WTiO₄ (space group Cmmm), uniaxially strained by -1% along [001] by MACE-MPA-0 (machine-learned potential) (remark: doubtful: it relaxed to a cell whose proportions differ from the given one's by over 8%) -> mean atomic volume 11.5 Å^3/atom
hexagonal zinc selenide by revPBE+D3(BJ) -> mean atomic volume 22.4 Å^3/atom [experiment: volume = 22.39 Å³/atom (diffraction)]
Ni₂GaBi (space group Pmc2₁), uniaxially strained by +1.2% along [001] by DFT (PBEsol) -> mean atomic volume 15.9 Å^3/atom
MgZnSn2O6 (space group R3) by DFT-LDA -> mean atomic volume 11.2 Å^3/atom
Hf₃C₂ (space group P6₃/mmc) by r2SCAN meta-GGA -> mean atomic volume 15.1 Å^3/atom
K₂AgCoF₆ (space group Fm-3m) by DFT (PBEsol) -> mean atomic volume 14.8 Å^3/atom
copper sulfate (space group Pmn2₁) by DFT (PBE) -> mean atomic volume 13.2 Å^3/atom [experiment: CuSO4 (Pnma): volume = 11.27 Å³/atom (100 K, diffraction)]
HfV₂TiSi₈ (space group Cm), (001) biaxial strain, ε = +0.5% by r2SCAN meta-GGA -> mean atomic volume 14.2 Å^3/atom